When Sc3As2Bi in P6_3/mmc is calculated with TASK, the density of states within about 0.4 eV of the Fermi energy is 0.242 states/eV per atom.
When ZnGeF6 in P-31c is calculated with PBEsol, the heat of formation is -2.40 eV per atom.
When WSb2 in Pa-3 is calculated with PET-OMAD-S (machine-learned potential), the mean atomic volume is 24.4 Å³ per atom.
When MnFeIr2Co2Pb2 in P-4m2 is calculated with PBEsol, the heat of formation is 0.33 eV per atom.
We ran r2SCAN on Al2NP in R3m (at 2 GPa) and found that its mean atomic volume is 14.7 Å³ per atom.
When Li2Ba2BiSb in Imma (+1% biaxial strain in the (001) plane) is calculated with evGW@r2SCAN, the calculated bandgap energy is 0.88 eV.
When K2MnGeF6 in R-3 (+2% biaxial strain in the (0001) plane) is calculated with MS-B86bl, the highest spin moment of any atom is 4.600 μB.
When 87R-SiC is calculated with HSE06, the calculated bandgap energy is 2.89 eV. When SiC (6H, P63mc) is measured, the band gap is 3.02 eV (indirect).
We ran BEEF-vdW on Cs2UO2Br4 in C2/m and found that its minimum optical phonon frequency ω_min at the Γ point (imaginary modes negative) is 28.44 cm-1.
When LiCrTe2 in P-3m1 is calculated with PBEsol, the ρ_calc is 5.881 g cm⁻³, the average nearest-neighbor distance is 2.767 Å, the lattice constant a is 3.989 Å, the lattice constant c is 6.437 Å and the average Te-site bond length (6 nearest neighbors) is 2.812 Å. In experiments on it, a = 3.951, c = 6.62 Å (175 K, neutron powder diffraction).
We ran PET-OMat-S (machine-learned potential) on Mn4Pd4Pt5 in I4/m and found that its incompressibility is 159 GPa.
We ran TM on L12 UAl3 (+0.75% uniaxial strain along [001]) (remark: not the ground state) and found that its magnetic moment per atom is 0.60 μB per atom.
We ran r2SCAN+D3(BJ) on Sn3Pt2S10 in P-3m1 and found that its reciprocal of the direction-averaged inverse hole effective mass is 1.081 m_e.
We ran PET-OMat-S (machine-learned potential) on Rh2Co in C2/m and found that its arithmetic mean of the Voigt and Reuss shear moduli is 96.83 GPa, its VRH Young's modulus is 243.0 GPa, its maximum phonon frequency at Γ (simulation cell) is 246.9 cm-1, its Poisson's ratio (Voigt–Reuss–Hill average) is 0.255, its polycrystalline longitudinal elastic wave velocity vl is 5.141 km s⁻¹ and its shear sound speed (polycrystalline) is 2.949 km s⁻¹.
When RaIrPtO6 in P312 is calculated with r2SCAN (remark: doubtful), the mean atomic volume is 16.0 Å³ per atom.
We ran r2SCAN on Al2CS in I-42d and found that its mean atomic volume is 15.2 Å³ per atom.
We ran PBEsol on vacancy-ordered double perovskite Cs2SnCl6 (remark: doubtful) and found that its reciprocal of the direction-averaged inverse hole effective mass is 1.661 m_e.
When phenacite-type Ge3N4 is calculated with AM05 (remark: doubtful), the reciprocal of the direction-averaged inverse hole effective mass is 5.703 m_e.
When Na3Cl2Br in P-3m1 is calculated with PBEsol, the total (electronic + ionic) dielectric constant is 6.1.
When InAl2P2As in Imm2 is calculated with PET-OMAD-S (machine-learned potential) (remark: without LO-TO splitting), the highest phonon wavenumber at q = 0 (without LO–TO splitting) is 412 cm-1.
We ran r2SCAN on Ba3Ag3AuIn2 in Cm (+1% biaxial strain in the (100) plane) and found that its mean atomic volume is 30.6 Å³ per atom.
We ran vdW-DF3-opt2 on TiNb3CN3 in P3m1 (-3.6% uniaxial strain along [11-20]) and found that its density of states within about 0.2 eV of the Fermi energy is 0.400 states/eV per atom.
When ScPt2Cd in P4/mmm is calculated with sX-LDA, the calculated bandgap energy is 0.00 eV.
We ran HSE06+D3(BJ) on C18H8N4Se2 in C2/m (remark: doubtful: it includes the strain energy of another functional's geometry) and found that its heat of formation is 0.18 eV per atom.